At the DFT-PBEsol level, Cd3Mg3Se2Te4 [Cm] shows a lattice parameter a of 16.54 Å, a lattice constant b of 4.484 Å, a c lattice constant of 10.63 Å, a ρ of 4.719 g/cc, a ⟨dNN⟩ of 2.678 Å and a lattice parameter β (conventional cell) of 105.6 degrees. According to DFT-HSE06, chalcopyrite CuAlTe2 (uniaxial strain ε = -0.75% along [001]) has a lattice parameter a of 6.089 Å, a c lattice constant of 11.92 Å, a ρ of 5.198 g/cc, a ⟨dNN⟩ of 2.611 Å, a minimum distance from Cu to its nearest neighbors of 2.605 Å and a maximum first-shell bond length around copper of 2.605 Å. In experiments on unstrained CuAlTe2 (chalcopyrite, I-42d), a = 5.976, c = 11.8 Å (298 K) and the density is 5.47 g/cm³ (298 K). According to DFT-r2SCAN, pyrochlore Y2V2O7 (pressurized to 1.5 GPa) has a lattice parameter a of 9.978 Å, a ρ of 5.238 g/cc, a ⟨dNN⟩ of 1.989 Å, a minimum distance from Y to its nearest neighbors of 2.160 Å, a maximum first-shell bond length around yttrium of 2.160 Å and a volume strain εV of -0.699 %. When Y2V2O7 (Fd-3m) at ambient pressure is measured, a = 10.014 Å (X-ray diffraction). At the DFT-r2SCAN level, Cs3O4F [I4/mmm] (pressurized to 4 GPa) shows a lattice parameter a of 4.145 Å, a c lattice constant of 19.76 Å, a ρ of 4.710 g/cc, a ⟨dNN⟩ of 2.066 Å, a minimum distance from O to its nearest neighbors of 1.335 Å and a maximum first-shell bond length around oxygen of 1.335 Å. At the DFT-r2SCAN level, Ge4SiC [P3m1] (pressurized to 15 GPa) shows a lattice parameter a of 3.534 Å, a c lattice constant of 9.000 Å, a ρ of 5.640 g/cc, a ⟨dNN⟩ of 2.137 Å, a minimum distance from Si to its nearest neighbors of 2.092 Å and a maximum first-shell bond length around silicon of 2.285 Å. At the DFT-r2SCAN level, Nb5B6 [Cmmm] shows a lattice parameter a of 3.154 Å, a lattice constant b of 22.79 Å, a c lattice constant of 3.304 Å, a ρ of 7.402 g/cc, a ⟨dNN⟩ of 2.098 Å and a minimum distance from B to its nearest neighbors of 1.806 Å. According to DFT-HSE06, Y4C3 [I-43d] (pressurized to 1.5 GPa) has a lattice parameter a of 7.810 Å, a ρ of 5.461 g/cc, a ⟨dNN⟩ of 2.419 Å, a minimum distance from Y to its nearest neighbors of 2.419 Å, a maximum first-shell bond length around yttrium of 2.419 Å and a volume strain εV of -1.706 %. According to DFT-r2SCAN, Nb2WCo4Ag [Pmmm] (uniaxial strain ε = -3% along [100]) has a lattice parameter a of 3.617 Å, a lattice constant b of 3.868 Å, a c lattice constant of 7.617 Å, a ρ of 11.12 g/cc, a ⟨dNN⟩ of 2.545 Å and a minimum distance from Co to its nearest neighbors of 2.489 Å. According to DFT-r2SCAN, Ba2HgSbBi [Cmc21] (+1.5% biaxial strain parallel to (001)) has a lattice parameter a of 5.062 Å, a lattice constant b of 18.98 Å, a c lattice constant of 8.226 Å, a ρ of 6.775 g/cc, a ⟨dNN⟩ of 3.226 Å and a minimum distance from Ba to its nearest neighbors of 3.463 Å. According to DFT-r2SCAN, InGa3BAs5 [R3m] (pressurized to 6 GPa) has a lattice parameter a of 3.856 Å, a c lattice constant of 47.98 Å, a ρ of 5.721 g/cc, a ⟨dNN⟩ of 2.314 Å, a minimum distance from Ga to its nearest neighbors of 2.371 Å and a maximum first-shell bond length around gallium of 2.396 Å. According to DFT-r2SCAN, PtPd3Ge4 [Pm] has a lattice parameter a of 5.755 Å, a lattice constant b of 3.623 Å, a c lattice constant of 6.227 Å, a ρ of 10.29 g/cc, a ⟨dNN⟩ of 2.489 Å and a lattice parameter β (conventional cell) of 90.05 degrees. At the DFT-r2SCAN level, MnRu4Pb3 [I4/mmm] (+0.8% biaxial strain parallel to (001)) shows a lattice parameter a of 4.624 Å, a c lattice constant of 12.81 Å, a ρ of 13.10 g/cc, a ⟨dNN⟩ of 2.783 Å, a minimum distance from Mn to its nearest neighbors of 2.795 Å and a maximum first-shell bond length around manganese of 2.795 Å.